Simulation summary

compound	space group	system	theory	result	measured
B1 InN	-	-	GGA-PBE	isotropic Poisson ratio (VRH) 0.251; aggregate compressional wave velocity VP 5.909 km/s; vt (polycrystal) 3.408 km/s; Debye temperature from elastic constants 478.5 K	InN (P63mc): Debye temperature = 660 K (calorimetric, fit over narrow temperature range, heat capacity Debye fit)
cubic ordered Zr0.75Ti0.25N	Pm-3m	-	GGA-PBEsol	isotropic Poisson ratio (VRH) 0.249; aggregate compressional wave velocity VP 8.414 km/s; vt (polycrystal) 4.864 km/s; Debye temperature from elastic constants 716.4 K	-
Cs2TaCl6	Fm-3m	-	GGA-PBE	isotropic Poisson ratio (VRH) 0.288; aggregate compressional wave velocity VP 2.035 km/s; vt (polycrystal) 1.111 km/s; Debye temperature from elastic constants 115.0 K	-
cubic CsSnCl3	-	-	r²SCAN	isotropic Poisson ratio (VRH) 0.314; aggregate compressional wave velocity VP 3.434 km/s; vt (polycrystal) 1.788 km/s; Debye temperature from elastic constants 182.6 K	-
C15 CaPt2	-	-	GGA-PBE	isotropic Poisson ratio (VRH) 0.308; aggregate compressional wave velocity VP 4.126 km/s; vt (polycrystal) 2.172 km/s; Debye temperature from elastic constants 270.5 K	-
cubic perovskite CsMgF3	-	-	GGA-PBEsol	isotropic Poisson ratio (VRH) 0.257; aggregate compressional wave velocity VP 5.111 km/s; vt (polycrystal) 2.922 km/s; Debye temperature from elastic constants 395.3 K	-
rock-salt YAs	-	-	GGA-PBE	isotropic Poisson ratio (VRH) 0.222; aggregate compressional wave velocity VP 5.160 km/s; vt (polycrystal) 3.085 km/s; Debye temperature from elastic constants 348.4 K	-
NaCl-type RbH	-	-	r²SCAN	isotropic Poisson ratio (VRH) 0.206; aggregate compressional wave velocity VP 2.982 km/s; vt (polycrystal) 1.815 km/s; Debye temperature from elastic constants 198.7 K	-
cubic CsPbCl3	-	-	PBE+D3(BJ)	isotropic Poisson ratio (VRH) 0.309; aggregate compressional wave velocity VP 3.081 km/s; vt (polycrystal) 1.618 km/s; Debye temperature from elastic constants 161.6 K	Poisson's ratio = 0.373 (cubic perovskite, 323 K, Hill average of single-crystal constants, pulse ultrasonic elastic constants), longitudinal speed of sound = 2.594 km/s (cubic perovskite, 323 K, isotropic Hill average from single-crystal constants, pulse ultrasonic elastic constants), transverse speed of sound = 1.166 km/s (cubic perovskite, single crystal, 323 K, isotropic Hill average from single-crystal elastic constants, ultrasonic pulse), Debye temperature = 119 K (cubic perovskite, 323 K, from elastic constants, from Hill average velocities, pulse ultrasonic elastic constants)
B1 KBr	-	-	GGA-PBE	isotropic Poisson ratio (VRH) 0.262; aggregate compressional wave velocity VP 2.993 km/s; vt (polycrystal) 1.700 km/s; Debye temperature from elastic constants 167.8 K	Poisson's ratio = 0.3 (rocksalt), longitudinal speed of sound = 3.08 km/s (298 K), transverse speed of sound = 1.685 km/s (NaCl structure, polycrystal, derived from elastic constants and density, VRH average), Debye temperature = 174 K (cubic)
fluoroperovskite TlCaF3	-	lattice fixed to that of CsCaF3	LDA	isotropic Poisson ratio (VRH) 0.300; aggregate compressional wave velocity VP 3.917 km/s; vt (polycrystal) 2.094 km/s; Debye temperature from elastic constants 269.9 K	-
pyrite-type SnO2	-	-	GGA-PBE	isotropic Poisson ratio (VRH) 0.279; aggregate compressional wave velocity VP 6.668 km/s; vt (polycrystal) 3.693 km/s; Debye temperature from elastic constants 541.9 K	SnO2 (P42/mnm): Poisson's ratio = 0.291 (polycrystal, 293 K), transverse speed of sound = 3.75 km/s (polycrystal, ultrasonic), Debye temperature = 570 K; SnO2 (cassiterite, P42/mnm): longitudinal speed of sound = 6.95 km/s (mean value for mineral)
cubic KAgSiF6	F-43m	-	GGA-PBE	isotropic Poisson ratio (VRH) 0.384; aggregate compressional wave velocity VP 3.998 km/s; vt (polycrystal) 1.734 km/s; Debye temperature from elastic constants 229.9 K	-
cubic Cs3As	Fm-3m	2 GPa	PBE+D3(BJ)	isotropic Poisson ratio (VRH) 0.348	-
spinel ZnIn2O4	-	-	GGA-PBEsol	isotropic Poisson ratio (VRH) 0.323; aggregate compressional wave velocity VP 5.858 km/s; vt (polycrystal) 2.996 km/s; Debye temperature from elastic constants 428.5 K	-
cubic SrTiO3	Pm-3m	lattice fixed to that of SrMnO3	GGA-PBEsol	isotropic Poisson ratio (VRH) 0.264; aggregate compressional wave velocity VP 9.044 km/s; vt (polycrystal) 5.120 km/s; Debye temperature from elastic constants 764.8 K	SrTiO3 (perovskite, Pm-3m): transverse speed of sound = 4.77 km/s (isotropic aggregate); unstrained SrTiO3 (Pm-3m): Poisson's ratio = 0.232 (bulk), Debye temperature = 490 K; unstrained SrTiO3 (perovskite, Pm-3m): longitudinal speed of sound = 8.029 km/s (298 K, Hill average of single-crystal elastic constants, ultrasonic pulse)
alpha-CsSnI3	-	-	r²SCAN	isotropic Poisson ratio (VRH) 0.285; aggregate compressional wave velocity VP 2.601 km/s; vt (polycrystal) 1.426 km/s; Debye temperature from elastic constants 129.6 K	-
cubic perovskite KMgF3	-	-	r²SCAN	isotropic Poisson ratio (VRH) 0.231; aggregate compressional wave velocity VP 6.893 km/s; vt (polycrystal) 4.078 km/s; Debye temperature from elastic constants 579.2 K	Poisson's ratio = 0.233 (cubic perovskite, 293 K, Hill average of single-crystal elastic constants, ultrasonic pulse), longitudinal speed of sound = 6.669 km/s (cubic perovskite, 293 K, Hill average of single-crystal elastic constants, ultrasonic pulse), transverse speed of sound = 3.934 km/s (perovskite, single crystal, 293 K, Hill average of single-crystal constants, ultrasonic pulse), Debye temperature = 547 K (295 K, from elastic constants, from the room-temperature average sound velocity listed by Poirier)
rock-salt RbF	-	-	GGA-PBE	isotropic Poisson ratio (VRH) 0.275; aggregate compressional wave velocity VP 3.419 km/s; vt (polycrystal) 1.905 km/s; Debye temperature from elastic constants 219.9 K	Poisson's ratio = 0.299 (NaCl structure, polycrystal, 298 K, Voigt-Reuss-Hill average of single-crystal constants, from single-crystal elastic constants), longitudinal speed of sound = 3.42 km/s (rock salt, polycrystal), transverse speed of sound = 1.82 km/s (rock salt, polycrystal), Debye temperature = 224 K (from elastic constants)
cubic perovskite AgMgF3	-	lattice fixed to that of NaMgF3	PBE+D3(BJ)	isotropic Poisson ratio (VRH) 0.303; aggregate compressional wave velocity VP 5.379 km/s; vt (polycrystal) 2.858 km/s; Debye temperature from elastic constants 415.8 K	-
cubic Sr2Si	Fm-3m	-	r²SCAN	isotropic Poisson ratio (VRH) 0.237; aggregate compressional wave velocity VP 4.355 km/s; vt (polycrystal) 2.556 km/s; Debye temperature from elastic constants 253.0 K	-
cubic perovskite CaTiO3	-	-	GGA-PBE	isotropic Poisson ratio (VRH) 0.254; aggregate compressional wave velocity VP 9.043 km/s; vt (polycrystal) 5.192 km/s; Debye temperature from elastic constants 756.0 K	CaTiO3 (orthorhombic, Pnma): transverse speed of sound = 5.07 km/s (polycrystal); CaTiO3 (perovskite, Pnma): Poisson's ratio = 0.25, longitudinal speed of sound = 8.84 km/s (isotropic aggregate), Debye temperature = 750 K (from elastic constants, from room-temperature mean sound velocity)
cubic CaCl2	Fm-3m	-	r²SCAN	isotropic Poisson ratio (VRH) 0.348; aggregate compressional wave velocity VP 5.080 km/s; vt (polycrystal) 2.451 km/s; Debye temperature from elastic constants 280.3 K	-
cubic LiAgTe	F-43m	-	PBE+D3(BJ)	isotropic Poisson ratio (VRH) 0.367; aggregate compressional wave velocity VP 3.284 km/s; vt (polycrystal) 1.505 km/s; Debye temperature from elastic constants 177.6 K	-